Simulation summary

Mg3IrH4 (C2/m)
functional: r2SCAN
formation energy: -0.30 eV per atom

Li2YAu4 (I4/mmm, tetragonal)
functional: PBE
formation energy: -0.67 eV per atom

SrZnSn2O6 (C2/m, monoclinic)
functional: HSE06
formation energy: -1.90 eV per atom

shandite-type Co3InSnS2
functional: r2SCAN+rVV10
formation energy: -0.36 eV per atom

Li6TlPo (R-3m, rhombohedral)
functional: r2SCAN
formation energy: -0.48 eV per atom

Pb3SnSiS7 (P63)
functional: r2SCAN
formation energy: -0.65 eV per atom

post-perovskite CaTiO3 (Cmcm, orthorhombic)
functional: HSE06
formation energy: -3.19 eV per atom
expt.: CaTiO3 (α): formation enthalpy -1658.5 kJ/mol (298 K)

Ca3PbN (Pnma, orthorhombic)
functional: r2SCAN+rVV10
formation energy: -0.93 eV per atom

Cs2NbBr6 (Fm-3m, cubic)
functional: r2SCAN+rVV10
formation energy: -1.59 eV per atom

CaGeN2 (I-42d)
functional: r2SCAN
formation energy: -0.80 eV per atom

cubic CrN
functional: r2SCAN
formation energy: -0.86 eV per atom
expt.: formation enthalpy -121 kJ/mol, or -0.627 eV/atom (298 K)

Th3Bi4 (I-43d, cubic)
functional: r2SCAN
formation energy: -0.80 eV per atom

CaB2N2H10 (C2, monoclinic)
functional: r2SCAN+rVV10
formation energy: -0.50 eV per atom

thortveitite-type Er2Si2O7
functional: r2SCAN
formation energy: -3.54 eV per atom

CaMn2P2 (P-3m1, trigonal)
functional: r2SCAN
formation energy: -0.99 eV per atom

BN (Imm2)
functional: r2SCAN+D4
formation energy: -1.27 eV per atom
expt.: BN (phase not stated): formation enthalpy -254.4 kJ/mol (298 K)

YPd2Al3 (P6/mmm)
functional: r2SCAN
formation energy: -0.90 eV per atom

Rb3(CO3)F (R3m, rhombohedral)
functional: r2SCAN+rVV10
formation energy: -2.14 eV per atom

Tl6TeS2 (P31m, trigonal)
functional: r2SCAN+rVV10
formation energy: -0.39 eV per atom

LuNiCd5 (C2/m, monoclinic)
functional: r2SCAN
formation energy: -0.16 eV per atom

K2S2O5 (P21/m, monoclinic)
functional: r2SCAN
formation energy: -1.69 eV per atom
expt.: formation enthalpy -1517.5 kJ/mol (K0_1 type, 298 K)

LaBe2N2 (I4/mcm)
functional: r2SCAN
formation energy: -1.23 eV per atom

LuZr3 (Pm-3m, cubic)
functional: r2SCAN
formation energy: 0.11 eV per atom

Na3MoO3F3 (R3, rhombohedral)
functional: r2SCAN+rVV10
formation energy: -2.66 eV per atom

KNa2(BF4)3 (C222, orthorhombic)
functional: r2SCAN+rVV10
formation energy: -3.19 eV per atom

Na4Sb(PO4)3 (R32, rhombohedral)
functional: r2SCAN+rVV10
formation energy: -2.25 eV per atom

Th2MoC2 (C2/m, monoclinic)
functional: r2SCAN
formation energy: -0.28 eV per atom

LiMgN (F-43m)
functional: r2SCAN
formation energy: -0.77 eV per atom

L12 Pt3Ga
functional: r2SCAN
formation energy: -0.46 eV per atom
expt.: formation enthalpy -165 kJ/mol (powder, direct synthesis calorimetry at 1373 K)

Ba2NbSbO6 (R3)
functional: PBE
formation energy: -2.46 eV per atom

GeCl2 (P21/c, monoclinic)
functional: optB86b-vdW
formation energy: -0.94 eV per atom

LiLa2FeO6 (R-3, rhombohedral)
functional: r2SCAN+U
formation energy: -2.76 eV per atom